{"compound": "4H-ZnS", "space_group": "P6₃mc", "method": "an independent-particle absorption spectrum (r2SCAN, shifted to HSE06's gap)", "calculated offset of the absorption edge above E_g [eV]": 0.03, "Δn(589 nm)": 0.010, "refractive index n (λ = 589 nm)": 2.37, "experiment": "ZnS (wurtzite, P63mc): size of the birefringence = 0.004 (single crystal, at 1400 nm); ZnS (zincblende, F-43m): refractive index = 2.3"}
{"compound": "Ti₂Sn₃O₁₀", "space_group": "Cmm2", "method": "r²SCAN", "magnetic moment [μ_B/atom]": 0.0}
{"compound": "(001) Ag₂Te₂S surface", "space_group": "C2/m", "method": "r2SCAN+rVV10", "surface energy [J/m2]": 0.3}
{"compound": "thortveitite-type In₂Ge₂O₇", "space_group": "C2/m", "system": "without spin polarization", "method": "r²SCAN", "heat of formation [eV atom⁻¹]": -1.8}
{"compound": "ZrSeS", "space_group": "P3m1", "method": "G0W0 from r2SCAN", "G₀W₀ onset energy for fast impact ionization by hot electrons [eV]": 4.89, "calculated G₀W₀ QP energy gap taken as input to the ionization rates [eV]": 1.57, "G0W0 onset energy for rapid impact ionization by hot holes [eV]": 3.6, "one-shot GW lifetime of electrons 15 eV above the bottom of the conduction band [fs]": 0.50, "experiment": "ZrSeS (alloy, P-3m1): band gap = 1.32 eV (optical absorption)"}
{"compound": "Cu2HgSnTe4", "space_group": "I-42m", "system": "pair: Cu Hg", "method": "a learned potential, in random cells that it relaxed and DFT didn't", "MLIP ordering energy (MLIP-relaxed cells, no DFT relaxation) [meV per atom]": 14}
{"compound": "YTi₂Fe₉", "space_group": "R3̄m", "method": "r²SCAN", "modulus of rigidity (G) [GPa]": 85, "modulus of elasticity in tension [GPa]": 212}
{"compound": "(001) CaB₂C₆ surface", "space_group": "Cmmm", "method": "r²SCAN", "work function φ [eV]": 2.6}